Calculated properties

HfPtSSe3 (space group P3m1) by r2SCAN+D3(BJ) → V/N 22.9 A^3/atom
SnGeSi2O8 (space group Pm), +2% biaxial strain in the (010) plane by DFT (PBE) → V/N 9.8 A^3/atom
MgPt3N3F3 (space group Pm, No. 6), -3% (001) biaxial strain by DFT (PBE) → V/N 13.3 A^3/atom
Co7PtPd6 (space group P4/mmm), at 16 GPa by MACE-MPA-0 (machine-learned potential) → V/N 12.5 A^3/atom
Ba4Co2P3Cl3 (space group C2/m, No. 12) by SevenNet-l3i5 (machine-learned potential) → V/N 28.7 A^3/atom
Ru2NiSi6 (space group Immm) by MACE-MPA-0 (machine-learned potential) → V/N 14.4 A^3/atom
Tl2TeCl6 (space group Fm-3m, No. 225) by MACE-MPA-0 (machine-learned potential) → V/N 31.2 A^3/atom; vs experiment: volume = 28.68 Å³/atom (diffraction)
VTaSi2 (space group Pmmm, No. 47), at 10 GPa by PET-OMAD-S (machine-learned potential) → V/N 13.3 A^3/atom
Cd4SSe3 (space group Cm) by AM05 → V/N 27.7 A^3/atom
ScMg2Se3F (space group P-6m2, No. 187), +1.5% (0001) biaxial strain by DFT (PBEsol) → V/N 18.5 A^3/atom
AgBS2 (space group I-42d, No. 122) by MACE-MPA-0 (machine-learned potential) → V/N 16.2 A^3/atom
kyanite (Al2SiO5) (space group P-1) by DFT (PBE) → V/N 9.5 A^3/atom; vs experiment: volume = 9.19 Å³/atom (diffraction)